Computed values

PBE0 gives hexagonal ordered Ge0.5Si0.5O2 (space group P-6m2, No. 187) (at 8 GPa) a theoretical VBM–CBM gap of 7.45 eV.
r2SCAN+D4 predicts that Na2Li2Se3S (space group P3m1) has a theoretical VBM–CBM gap of 0.81 eV.
DFT (LDA) gives rhombohedral ordered GaP0.2As0.8 (space group R3m, No. 160) (+1.5% biaxial strain in the (0001) plane, other dimensions held) a theoretical VBM–CBM gap of 0.27 eV. In the lab, unstrained GaP0.2As0.8 (alloy, F-43m) shows a band gap of 1.62 eV (300 K).
GW (G₀W₀@PBE) predicts that rhombohedral Cu2Se (space group R-3m, No. 166) (on the lattice of Cu2S) has a theoretical VBM–CBM gap of 0.21 eV. Measurements on unstrained Cu2Se (fluorite, Fm-3m) find a band gap of 1.2 eV (300 K, direct, uncertain).